Simulation summary

Mg2AgAl in P63/mmc / SevenNet-l3i5 (machine-learned potential) / mean atomic volume: 19.8 Å³ per atom
NbNaS<sub>2</sub> in No. 187, (0001)-plane biaxial strain: -1% / PET-OMat-S (machine-learned potential) / mean atomic volume: 18.0 Å³ per atom [measured: unstrained NbNaS2 (P63/mmc): volume 17.81 Å³/atom (diffraction)]
BiIn<sub>3</sub>Cu<sub>4</sub> in No. 15 / PET-MAD-S 1.6 (machine-learned potential) / mean atomic volume: 19.2 Å³ per atom
Y2Pt4PbGa in P-3m1, no. 164 / PET-OMat-S (machine-learned potential) / mean atomic volume: 20.4 Å³ per atom
Sc5MnPd4 in P4/mmm, spins alternating (100) planes / GGA-PBEsol / mean atomic volume: 17.0 Å³ per atom
scheelite-type LuVO4 in I41/a, +1.6% biaxial strain in the (001) plane / HSE / mean atomic volume: 11.7 Å³ per atom [measured: unstrained LuVO4 (I41/amd): volume 12.80 Å³/atom (298 K, diffraction)]
Zn<sub>5</sub>Hg<sub>3</sub>S<sub>6</sub>Se<sub>2</sub> in No. 156, (0001)-plane biaxial strain: +0.8% / GGA-PBEsol / mean atomic volume: 22.4 Å³ per atom
BiRuCa<sub>2</sub>O<sub>6</sub> in No. 12 / GGA-PBEsol / mean atomic volume: 13.3 Å³ per atom